Calculated properties

Compound & Symmetry & System & measured & Functional & Remark & Result \\
\hline
BiSc$_{4}$S$_{3}$ & I4/mmm, no. 139 & - & - & SOGGA & - & density of states within about 0.2 eV of the Fermi level 0.495 states/eV per atom \\
A15 AuV$_{3}$ & - & - & - & WC & - & density of states within about 0.2 eV of the Fermi level 1.791 states/eV per atom \\
ordered Sr$_{0.5}$Ca$_{0.5}$Y$_{2}$O$_{4}$ & F-43m, no. 216 & - & - & GGA-PBEsol & - & hole mass (harmonic mean over directions) 1.551 m_e \\
Al$_{2}$FeTi$_{4}$O & P-3m1, no. 164 & - & - & LDA & - & net moment 0.0 μB per atom \\
Ta$_{3}$B$_{4}$ & Immm, no. 71 & +0.75% uniaxial strain parallel to [001] & Ta3B4 (Immm): a = 3.133 Å (on the paper's own axes); unstrained Ta3B4 (D7b, Immm): density = 13.69 g/cm³ (X-ray density) & r²SCAN & - & lattice constant a 3.133 Å; lattice constant b 3.281 Å; lattice constant c 14.13 Å; density 13.40 g/cm³; mean distance to the nearest neighbour 2.071 Å; shortest distance from B to its first shell of neighbours 1.815 Å \\
BiLaO$_{3}$ & P-3m1, no. 164 & - & - & WC & - & computed smallest direct gap 2.511 eV \\
ScSbRu$_{2}$O$_{6}$ & C2/m, no. 12 & - & - & r²SCAN & - & density 6.676 g/cm³; mean distance to the nearest neighbour 2.051 Å; lattice constant a 4.956 Å; lattice constant b 6.189 Å; lattice constant c 7.616 Å; β of the conventional cell 98.09 ° \\
PbSi$_{5}$Se$_{8}$ & C2/m, no. 12 & - & - & r2SCAN+rVV10 & - & density of states within about 0.4 eV of the Fermi level 0.258 states/eV per atom \\
V5Ru2Fe & I4/mmm & +2% uniaxial strain along [001] & - & MACE-MPA-0 (machine-learned potential) & - & volume 13 Å³ per atom \\
PbPdLa & P-6m2, no. 187 & - & - & SCAN+rVV10 & doubtful & density of states within about 0.2 eV of the Fermi level 0.333 states/eV per atom; mean Fermi velocity 6.094 10⁵ m/s \\
AuLuSi & P-6m2, no. 187 & +1.5% uniaxial strain parallel to [0001] & unstrained AuLuSi (P-6m2): volume = 18.79 Å³/atom (diffraction) & GGA-PBEsol & - & volume 19 Å³ per atom \\
ZnKRbTe & F-43m, no. 216 & keeping the RbKHgTe lattice & - & optB88-vdW & - & bulk modulus 16 GPa \\
URb$_{2}$Br$_{6}$ & Fm-3m, no. 225 & (001) in-plane biaxial strain of +3% & - & v2-sregTM & doubtful & density of states within about 0.2 eV of the Fermi level 1.026 states/eV per atom; spin polarisation near the Fermi level 100 % \\
Pb$_{2}$BaCs$_{2}$Te$_{4}$ & C2/m, no. 12 & - & - & HSE & - & computed smallest direct gap 1.423 eV \\
LaRbSe$_{2}$ & R-3m, no. 166 & - & - & HSE & - & computed band gap 3.0 eV \\
delafossite CuYO$_{2}$ & R-3m, no. 166 & (0001) in-plane biaxial strain of +2% & - & OFR2 & - & mean electron mass 0.69 electron masses \\
Sn$_{4}$Ni$_{2}$La$_{5}$ & Pbam, no. 55 & - & - & GGA-PBE & - & largest spin moment on one atom 0.000 μB \\
PbBePSb & Cc, no. 9 & keeping the BeSnPSb lattice & - & HISS & - & density of states within about 0.2 eV of the Fermi level 0.015 states/eV per atom \\
SnCo$_{5}$As$_{2}$ & Immm, no. 71 & - & - & MACE-MPA-0 (machine-learned potential) & without LO-TO splitting & top optical phonon 271 cm⁻¹ \\
ZnSc$_{2}$YN & P4/mmm, no. 123 & - & - & PBEsol+U+D3(BJ) & - & elastic constant C33 245.6 GPa; elastic constant C44 71.81 GPa; Poisson's ratio (Hill average) 0.220; longitudinal speed of sound in a polycrystal 6.548 km/s; transverse speed of sound in a polycrystal 3.922 km/s; elastic Debye temperature 498.7 K \\
AgF & - & atomically thin sheet, -2% in-plane biaxial strain & - & LDA & - & energy relative to the unstrained cell 3.482 meV/atom; mean in-plane stress, positive in tension -0.926 N/m \\
ordered LiAl$_{0.5}$Ga$_{0.5}$Te$_{2}$ & Pc, no. 7 & - & - & GGA-PBEsol & - & volume 30 Å³ per atom \\
C$_{12}$H$_{8}$N$_{2}$Te$_{4}$ & P-1, no. 2 & (001) in-plane biaxial strain of +2% & - & HSE06+D3(BJ) & - & volume 13 Å³ per atom \\
Ru$_{3}$V$_{2}$Y & P4/mmm, no. 123 & pressurized to 3 GPa & - & MACE-MPA-0 (machine-learned potential) & - & volume 16 Å³ per atom \\